Computed values

AM05 predicts that Zn3SnHg2S6 in P1 (remark: doubtful: it includes the strain energy of another functional's geometry) has a formation enthalpy of -0.40 eV/atom.

r²SCAN+D4 gives Cd3PCl3 in Pm a V/N of 28.4 A^3/atom. As measured, Cd3PCl3 (P-3m1) has a volume of 25.71 Å³/atom (diffraction).